Computed values

derived from a Pourbaix diagram (r²SCAN, with tabulated energies of ions and oxides) run on Mn6Co5Ga [Cmmm] finished: highest energy above the Pourbaix hull per Co atom at pH 14 for potentials from −0.2 to 0.2 V = 2.612 eV